Simulation summary

When C$_5$H$_5$NTe$_3$ (P$\bar{1}$) is calculated with HISS, the CBM effective mass is 1.33 m_0.

We ran r2SCAN+rVV10 on La$_6$CoSn$_2$ (P$\bar{6}$2m) (+1.5% (0001) biaxial strain, out-of-plane dimension fixed) and found that its DOS within ~0.2 eV of E$_F$ is 1.266 states/eV per atom, its energy difference ΔE with respect to the unstrained lattice is 4.780 meV atom⁻¹ and its ⟨σ$_∥$⟩ (tension positive) is 1.609 GPa.

We ran PET-OMat-S (machine-learned potential) on La3Ni2Ge2 (Immm) and found that its formation enthalpy is -0.66 eV per atom.

As measured, NpFe2 (Fd-3m) has a volume of 15.19 Å³/atom (diffraction). When NpFe$_2$ (Fd$\bar{3}$m) is calculated with r2SCAN-L (remark: doubtful), the volume is 13.8 Å3/atom.